cubic WO3, N_O, 4.17% N-doped | r2SCAN meta-GGA | a-axis length 3.815 Å | average distance from the impurity site to the 2 nearest atoms 1.928 Å | ΔV_atom/V_atom 0.597 %
epsilon-FeSi in P213, (001) surface plane, 4.4 Å thick | SevenNet-l3i5 (machine-learned potential) | surface formation energy 1.94 J m⁻²
Al2Si2O7 in C2/c, (001) surface plane, 4.4 Å thick | r2SCAN meta-GGA | surface formation energy 1.65 J m⁻²
ordered Sc0.5In0.5N, (010) slab, about 9 Å thick, with yttrium in place of the outermost scandium | DFT (PBE) | calculated lowest direct bandgap 1.964 eV
NbHf3S8, nanosheet | DFT (PBE) (remark: doubtful) | DOS within ~0.4 eV of EF 0.387 states/eV per atom
rock-salt AlN, (110) surface plane, 4.3 Å thick | DFT (PBE) | work function φ 4.39 eV; vs experiment: AlN (P63mc): work function = 4.7 eV
CuPt-ordered In0.5Al0.5P, (11-20) surface plane, 8.1 Å thick | GLLB-SC | calculated lowest direct bandgap 2.920 eV; vs experiment: In0.5Al0.5P (zincblende random alloy, F-43m): smallest direct gap = 2.6 eV (film, low-temperature optical absorption)
Si3C in P-4m2, As_Si (next to 2 C), doped at 1 in 24, biaxially strained by +1.2% in the (001) plane | PET-OMAD-S (machine-learned potential) | substitution energy 1.23 eV
ordered CdS0.5Se0.5 in P3m1, V_Cd^× (next to 3 S and 1 Se), 36-atom cell, μi = μi(pure element) | PET-OMAD-S (machine-learned potential) | E_f 3.52 eV
ReNbGe4 in C2/m | DFT (PBEsol) | a-axis length 8.911 Å | length of lattice vector b 3.297 Å | lattice parameter c 6.664 Å | D_calc 10.41 g/cm³ | average distance from each atom to its closest neighbor 2.695 Å | conventional unit cell angle β 111.9 °
HfCdO3 in R32, Hf_Cd^×, supercell of 30 atoms | DFT (PBE) | average outward breathing displacement of the defect's nearest neighbours -0.380 Å | maximum atomic displacement in the host lattice 0.705 Å
wurtzite GaN, (10-10) surface plane, 8.4 Å thick | DFT (PBE) | surface formation energy 1.53 J m⁻²
antifluorite SnMg2 in Fm-3m | DFT (PBE) | DOS within ~0.2 eV of EF 0.090 states/eV per atom
beta-Si3N4 in P63/m, C substituting for N (site 2 of 2), 6.25% C | DFT (PBE) | total spin magnetic moment of the cell 1 μB | highest spin magnetic moment among all atomic sites 0.378 μB
IrAl, (110) film, about 11 Å thick | r2SCAN meta-GGA | work function φ 5.16 eV
CuCoAs4 in P-1, (110) surface plane, 8.7 Å thick | PET-OMat-S (machine-learned potential) | surface formation energy 0.37 J m⁻²
IrCS4 in P21/c, (010) surface plane, 8.5 Å thick | WC | work function φ 4.82 eV
Ge2Bi2SeSTe3 in Cm | DFT (PBEsol) | V/N 28.9 A^3/atom
MoTiS4 in P-6m2 | r2SCAN+D3(BJ) | a-axis length 3.243 Å | lattice parameter c 12.14 Å
Ta2SiGe in Imm2, Sb substituting for Si, 1 in 8 | MACE-MPA-0 (machine-learned potential) (remark: doubtful: it relaxed to a cell whose proportions differ from the given one's by over 8%) | substitution energy 1.54 eV
Ga8Te3SeS4, sheet | r2SCAN meta-GGA | me* 0.22 m0
Ga3Ni2 in P-3m1 | r2SCAN meta-GGA | DOS within ~0.2 eV of EF 0.265 states/eV per atom
D03 Fe3Ga in Fm-3m | DFT (PBEsol) | magnetization M 1.49 μ_B/atom
SnZr2HfS8 in C2/m, V_S^× (next to 1 Hf, 1 Sn and 1 Zr), supercell of 24 atoms | DFT (PBE) | average outward breathing displacement of the defect's nearest neighbours 0.194 Å | maximum atomic displacement in the host lattice 0.437 Å